Calculated properties

crystal	space group	case	experiment	theory	volume [Å³/atom]
tetragonal SmTc2Si2	I4/mmm	NSP calculation	-	r2SCAN meta-GGA	17.5
rhombohedral ordered Sr0.8Ca0.2O	R-3m	-	-	r2SCAN meta-GGA	16.5
orthorhombic CsCaNdTe3	Pmmn	-	-	vdW-DF-cx	37.4
cubic Ca3Tm2Ge3O12	Ia-3d	-	-	r2SCAN meta-GGA	12.9
cubic AgSbO3	F-43m	-	AgSbO3 (Fd-3m): volume = 13.44 Å³/atom (298 K, diffraction)	r2SCAN meta-GGA	13.6
orthorhombic Zr3Ru12AlC4	Cmmm	-	-	r2SCAN meta-GGA	13.3
MnHfN	P21/m	-	-	r2SCAN meta-GGA	12.6
monoclinic KHTeO3	P2_1/c	-	-	r2SCAN+rVV10	16.4
monoclinic Ta2O5	C2/m	-	Ta2O5 (Pmmm): volume = 12.73 Å³/atom (diffraction)	r2SCAN+rVV10	13.7
triclinic Y4Al4O11	P1	-	-	r2SCAN meta-GGA	10.7
tetragonal LaAlN2	I-42d	-	-	r2SCAN meta-GGA	14.1
rhombohedral Zr5HgC4	R-3m	NSP calculation	-	r2SCAN meta-GGA	15.2
rhombohedral Ti3TaC4	R-3m	-	-	r2SCAN meta-GGA	10.4
triclinic Cs2S6O19	P-1	-	-	r2SCAN+rVV10	15.8
Y2O2(CN2)	P-3m1	-	-	r2SCAN+rVV10	13.8
tetragonal Ca2NiAl4Si2	I4/mmm	-	-	r2SCAN meta-GGA	18.6
trigonal Pt6Cu2Be	P-31m	-	-	r2SCAN meta-GGA	13.9
monoclinic LiPr2TaO6	P2_1/c	-	-	r2SCAN meta-GGA	12.7
NaSr5Ca2MnMo7O32	P-4	-	-	r2SCAN+rVV10	13.8
trigonal La6As2PF6	P-31m	-	-	r2SCAN meta-GGA	21.4
rhombohedral Ti12Co14Al33	R3m	-	-	r2SCAN meta-GGA	13.8
rhombohedral CaSn2Bi2	R-3m	-	-	r2SCAN meta-GGA	32.6
monoclinic LuHf2Ta4N8	P2/m	-	-	r2SCAN meta-GGA	11.6
orthorhombic CsAgHfTe3	Cmcm	-	-	r2SCAN+rVV10	32.9
rhombohedral AgNbO3	R3c	-	AgNbO3 (Pbcm): volume = 12.15 Å³/atom (292 K, diffraction)	r2SCAN meta-GGA	12.3
La2YO4	R-3m	-	-	r2SCAN meta-GGA	15.9
orthorhombic Na2CuP	Cmcm	-	volume = 20.05 Å³/atom (diffraction)	r2SCAN meta-GGA	19.4
cubic La3NdSi4O5N6	P2_13	-	-	r2SCAN meta-GGA	14.2
Y7Ga16Sb	Amm2	-	-	r2SCAN meta-GGA	21.1
AuTh2Nb3O12	C2/c	-	-	r2SCAN meta-GGA	13.5
rhombohedral InS	R3m	-	InS (Pnnm): volume = 23.29 Å³/atom (diffraction)	r2SCAN+rVV10	26.3
tetragonal CaMo6O12	I4/m	-	-	HSE06 hybrid DFT	11.5